Computed values

MoSSe (P-6m2), As substituting for S, 1 in 8 by GFN1-xTB (tight binding) -> computed widest band gap in the vicinity of the Fermi level 0.655 eV, computed highest occupied to lowest unoccupied eigenvalue gap 0.000 eV [expt.: MoSSe (Janus 1H monolayer, P3m1): optical gap = 1.75 eV (monolayer, 77 K, photoluminescence)]
4H-SiC (P63mc) by HSE06@PBE -> computed widest band gap in the vicinity of the Fermi level 3.186 eV, computed highest occupied to lowest unoccupied eigenvalue gap 3.186 eV [expt.: band gap = 3.28 eV (4H, p-type)]
Al2TeSe, neutral missing Se atom (VSe) in a sheet, calculated in a cell of 36 atoms by HSE06@PBE -> computed widest band gap in the vicinity of the Fermi level 1.551 eV, computed highest occupied to lowest unoccupied eigenvalue gap 1.551 eV
W2Mo2S5Se3, I incorporated on the Se sublattice (ISe) (site 2 of 3) in a sheet, I doping level: 16.7% by LAK -> computed widest band gap in the vicinity of the Fermi level 0.746 eV, computed highest occupied to lowest unoccupied eigenvalue gap 0.701 eV
YNbO4 (yttrium niobium oxide) (No. 4), neutral missing Nb atom (VNb), calculated in a cell of 24 atoms by HSE06@PBE -> computed widest band gap in the vicinity of the Fermi level 3.045 eV, computed highest occupied to lowest unoccupied eigenvalue gap 3.045 eV, net spin magnetisation per cell 1 μB, maximum site-projected spin moment 0.370 μB [expt.: undoped YNbO4 (C2/c): band gap = 4.1 eV (powder, absorption edge and luminescence excitation)]
Li4Nb3Mn3Te2O16 (No. 8), neutral missing Li atom (VLi) (site 2 of 4), calculated in a cell of 28 atoms by PBE0 (remark: not the ground state) -> computed widest band gap in the vicinity of the Fermi level 2.769 eV, computed highest occupied to lowest unoccupied eigenvalue gap 2.769 eV, net spin magnetisation per cell 15 μB, maximum site-projected spin moment 4.193 μB
Al6P2AsSb3 (Pmm2) by DFT-LDA -> computed widest band gap in the vicinity of the Fermi level 0.855 eV, computed highest occupied to lowest unoccupied eigenvalue gap 0.855 eV
Pb4S3Se (No. 166) by MS2 -> computed widest band gap in the vicinity of the Fermi level 0.346 eV, computed highest occupied to lowest unoccupied eigenvalue gap 0.346 eV
Cd6ZnS7 (cadmium zinc sulfide) (No. 146) by PBEsol0 -> computed widest band gap in the vicinity of the Fermi level 3.035 eV, computed highest occupied to lowest unoccupied eigenvalue gap 3.035 eV
CuPt-type InGaAs2, neutral missing As atom (VAs) (next to 1 Ga and 3 In), calculated in a cell of 28 atoms by DFT (PBE) -> computed widest band gap in the vicinity of the Fermi level 0.283 eV, computed highest occupied to lowest unoccupied eigenvalue gap 0.000 eV [expt.: Ga0.5In0.5As (alloy): band gap = 0.8 eV (polycrystal, 100 K, direct, n = 5e16 to 2.5e18 cm-3, photoconductivity)]
ZrSiC2 (P3m1) by mBJ -> computed widest band gap in the vicinity of the Fermi level 1.571 eV, computed highest occupied to lowest unoccupied eigenvalue gap 1.571 eV
Mo2S3Se, P incorporated on the S sublattice (PS) (site 2 of 3) in a sheet, P doping level: 8.33% by HSE06 hybrid DFT -> computed widest band gap in the vicinity of the Fermi level 1.258 eV, computed highest occupied to lowest unoccupied eigenvalue gap 0.538 eV, net spin magnetisation per cell 1 μB, maximum site-projected spin moment 0.190 μB
SnSiO4 (I-4), F substituting for O, 5% F by DFT (PBE) -> computed widest band gap in the vicinity of the Fermi level 1.302 eV, computed highest occupied to lowest unoccupied eigenvalue gap 0.975 eV
ScGaO3 (scandium gallium oxide) (No. 161), Sn incorporated on the Sc sublattice (SnSc), Sn doping level: 12.5% by DFT (PBEsol) -> computed widest band gap in the vicinity of the Fermi level 3.020 eV, computed highest occupied to lowest unoccupied eigenvalue gap 0.000 eV
SrCu2O2 (strontium copper oxide) (No. 141) by HSE06 hybrid DFT -> computed widest band gap in the vicinity of the Fermi level 3.282 eV, computed highest occupied to lowest unoccupied eigenvalue gap 3.282 eV [expt.: band gap = 3.3 eV (298 K)]
YGe2SbTe5 (No. 156) by DFT-LDA -> computed widest band gap in the vicinity of the Fermi level 0.492 eV, computed highest occupied to lowest unoccupied eigenvalue gap 0.492 eV